formula, symmetry, method, remark, result, experimental value
zinc-blende SiGe, F-43m, PET-OMat-S (machine-learned potential), -, Voigt–Reuss–Hill shear modulus 53.24 GPa; VRH-averaged elastic modulus E 128.3 GPa; total-energy difference E − E_Pm -0.99 meV atom⁻¹; Voigt-Reuss-Hill Poisson ratio ν_VRH 0.205; Vickers hardness (empirical model) 8.039 GPa; polycrystalline P-wave velocity 6.135 km/s, -
tetragonal PbCaFe2O6, "P4/mmm, tetragonal", SevenNet-l3i5 (machine-learned potential), -, Voigt–Reuss–Hill shear modulus 57.29 GPa; VRH-averaged elastic modulus E 147.4 GPa; elastic stiffness constant C11 187.4 GPa; elastic stiffness constant C12 73.05 GPa; elastic stiffness constant C13 81.72 GPa; elastic stiffness constant C33 187.3 GPa, -
cubic NbP, "Fm-3m, cubic", MACE-MPA-0 (machine-learned potential), -, Voigt–Reuss–Hill shear modulus 77.17 GPa; VRH-averaged elastic modulus E 195.1 GPa; elastic stiffness constant C11 374.0 GPa; elastic stiffness constant C12 19.57 GPa; elastic stiffness constant C44 40.81 GPa; Voigt-Reuss-Hill Poisson ratio ν_VRH 0.264, -
fcc Ag, -, GFN1-xTB (tight binding), -, Voigt–Reuss–Hill shear modulus 21.12 GPa; VRH-averaged elastic modulus E 59.65 GPa; elastic stiffness constant C11 131.0 GPa; elastic stiffness constant C12 104.4 GPa; elastic stiffness constant C44 28.79 GPa; Voigt-Reuss-Hill Poisson ratio ν_VRH 0.412, "shear modulus 27 GPa (approximate), Young's modulus 76 GPa (fcc, 293 K), C11 122.2 GPa, C12 93.4 GPa (single crystal, 293 K), C44 44 GPa (fcc, single crystal), Poisson's ratio 0.37 (fcc)"
orthorhombic ordered InP0.25Sb0.75, "Pmm2, orthorhombic", PET-MAD-S 1.6 (machine-learned potential), -, Voigt–Reuss–Hill shear modulus 22.24 GPa; VRH-averaged elastic modulus E 57.66 GPa, -
cubic SrPbTi2O6, "Fm-3m, cubic", MACE-MPA-0 (machine-learned potential), -, Voigt–Reuss–Hill shear modulus 96.79 GPa; VRH-averaged elastic modulus E 245.0 GPa; elastic stiffness constant C11 293.5 GPa; elastic stiffness constant C12 114.5 GPa; elastic stiffness constant C44 102.0 GPa; Voigt-Reuss-Hill Poisson ratio ν_VRH 0.266, -
monoclinic Zr4Ta3N7, "C2/m, monoclinic", PET-MAD-S 1.6 (machine-learned potential), -, Voigt–Reuss–Hill shear modulus 110.1 GPa; VRH-averaged elastic modulus E 284.9 GPa; Voigt-Reuss-Hill Poisson ratio ν_VRH 0.293; polycrystalline P-wave velocity 6.026 km/s; polycrystalline transverse sound velocity 3.258 km/s; Debye temperature ΘD from the average sound velocity 479.6 K, -
CuPt-ordered InGaAs2, R3m, PBE, doubtful, Voigt–Reuss–Hill shear modulus 29.87 GPa; VRH-averaged elastic modulus E 75.76 GPa; Voigt-Reuss-Hill Poisson ratio ν_VRH 0.268; Vickers hardness (empirical model) 4.510 GPa; polycrystalline P-wave velocity 4.258 km/s; polycrystalline transverse sound velocity 2.396 km/s, -
NbTaCr2N2, P4mm, PET-OMat-S (machine-learned potential), -, Voigt–Reuss–Hill shear modulus 149.8 GPa; VRH-averaged elastic modulus E 384.2 GPa; elastic stiffness constant C11 508.4 GPa; elastic stiffness constant C12 284.0 GPa; elastic stiffness constant C13 149.0 GPa; elastic stiffness constant C33 492.0 GPa, -
cubic Mg2Sn, -, r²SCAN, -, Voigt–Reuss–Hill shear modulus 36.02 GPa; VRH-averaged elastic modulus E 85.71 GPa; elastic stiffness constant C11 87.87 GPa; elastic stiffness constant C12 25.13 GPa; elastic stiffness constant C44 39.50 GPa, "shear modulus 34.2 GPa (single crystal, isotropic average of measured single-crystal elastic constants), C11 82.4 GPa (300 K), C12 20.8 GPa (300 K), C44 36.6 GPa (sound velocities)"
NbVCSi, R3m, MACE-MPA-0 (machine-learned potential), -, Voigt–Reuss–Hill shear modulus 65.67 GPa; VRH-averaged elastic modulus E 175.2 GPa; elastic stiffness constant C11 262.8 GPa; elastic stiffness constant C12 119.0 GPa; elastic stiffness constant C13 135.6 GPa; elastic stiffness constant C33 275.4 GPa, -
trigonal ordered CuGa0.5Al0.5O2, "P-3m1, trigonal", MACE-MPA-0 (machine-learned potential), -, Voigt–Reuss–Hill shear modulus 64.24 GPa; VRH-averaged elastic modulus E 168.8 GPa; elastic stiffness constant C11 232.9 GPa; elastic stiffness constant C12 79.46 GPa; elastic stiffness constant C13 86.82 GPa; elastic stiffness constant C33 445.0 GPa, -
CaCdGeP2, P63mc, r²SCAN, -, Voigt–Reuss–Hill shear modulus 29.56 GPa; VRH-averaged elastic modulus E 75.35 GPa; elastic stiffness constant C11 103.0 GPa; elastic stiffness constant C12 32.77 GPa; elastic stiffness constant C13 34.77 GPa, -
Ag5AuSn2, Pm, PET-OMat-S (machine-learned potential), -, Voigt–Reuss–Hill shear modulus 16.64 GPa; VRH-averaged elastic modulus E 46.40 GPa, -
orthorhombic CdInGaS4, "P222, orthorhombic", MACE-MPA-0 (machine-learned potential), -, Voigt–Reuss–Hill shear modulus 18.13 GPa; VRH-averaged elastic modulus E 46.62 GPa; Voigt-Reuss-Hill Poisson ratio ν_VRH 0.286; polycrystalline P-wave velocity 3.894 km/s; polycrystalline transverse sound velocity 2.133 km/s; Debye temperature ΘD from the average sound velocity 241.2 K, -
tetragonal Cu2OSe, "P-4m2, tetragonal", MACE-MPA-0 (machine-learned potential), -, Voigt–Reuss–Hill shear modulus 9.17 GPa; VRH-averaged elastic modulus E 26.46 GPa; elastic stiffness constant C11 100.5 GPa; elastic stiffness constant C12 49.90 GPa; elastic stiffness constant C13 64.45 GPa; elastic stiffness constant C33 147.8 GPa, -
rhombohedral ordered In0.5Al0.5BP2, "R3m, rhombohedral", PET-MAD-S 1.6 (machine-learned potential), -, Voigt–Reuss–Hill shear modulus 54.09 GPa; VRH-averaged elastic modulus E 136.9 GPa; elastic stiffness constant C11 160.4 GPa; elastic stiffness constant C12 42.69 GPa; elastic stiffness constant C13 61.67 GPa; elastic stiffness constant C33 251.6 GPa, -
chalcopyrite AgGaSe2, -, r²SCAN, -, Voigt–Reuss–Hill shear modulus 15.31 GPa; VRH-averaged elastic modulus E 42.23 GPa; elastic stiffness constant C11 77.20 GPa; elastic stiffness constant C12 51.05 GPa; elastic stiffness constant C13 50.87 GPa, "C11 80.1 GPa (inelastic neutron scattering), C12 51.6 GPa (inelastic neutron scattering), C13 52.6 GPa (inelastic neutron scattering)"
tetragonal ordered GaP0.5Sb0.5, "P-4m2, tetragonal", PBEsol, -, Voigt–Reuss–Hill shear modulus 38.89 GPa; VRH-averaged elastic modulus E 97.18 GPa; elastic stiffness constant C11 123.8 GPa; elastic stiffness constant C12 24.55 GPa; elastic stiffness constant C13 45.58 GPa; elastic stiffness constant C33 103.0 GPa, -
tetragonal In3PAs2, "I-4m2, tetragonal", optB88-vdW, doubtful, Voigt–Reuss–Hill shear modulus 23.03 GPa; VRH-averaged elastic modulus E 60.09 GPa; elastic stiffness constant C11 86.56 GPa; elastic stiffness constant C12 26.37 GPa; elastic stiffness constant C13 40.90 GPa; elastic stiffness constant C33 71.70 GPa, -
orthorhombic HfCrTiN3, "Imm2, orthorhombic", SevenNet-0 (machine-learned potential), -, Voigt–Reuss–Hill shear modulus 84.35 GPa; VRH-averaged elastic modulus E 228.5 GPa; Voigt-Reuss-Hill Poisson ratio ν_VRH 0.354; polycrystalline P-wave velocity 6.559 km/s; polycrystalline transverse sound velocity 3.116 km/s; Debye temperature ΘD from the average sound velocity 481.1 K, -
tetragonal In3P2As, "I-4m2, tetragonal", MACE-MPA-0 (machine-learned potential), -, Voigt–Reuss–Hill shear modulus 26.14 GPa; VRH-averaged elastic modulus E 69.01 GPa; elastic stiffness constant C11 105.0 GPa; elastic stiffness constant C12 33.55 GPa; elastic stiffness constant C13 52.77 GPa; elastic stiffness constant C33 86.84 GPa, -
monoclinic ordered AlTa0.5Nb0.5O4, "C2/m, monoclinic", MACE-MPA-0 (machine-learned potential), -, Voigt–Reuss–Hill shear modulus 106.1 GPa; VRH-averaged elastic modulus E 270.2 GPa, -
face-centered cubic Au, -, SevenNet-0 (machine-learned potential), -, Voigt–Reuss–Hill shear modulus 7.97 GPa; VRH-averaged elastic modulus E 23.44 GPa; elastic stiffness constant C11 143.6 GPa; elastic stiffness constant C12 130.3 GPa; elastic stiffness constant C44 9.00 GPa, "shear modulus 28 GPa (fcc, polycrystal), Young's modulus 78 GPa (isotropic), C11 186 GPa (fcc), C12 161 GPa (single crystal, 298 K), C44 42.3 GPa"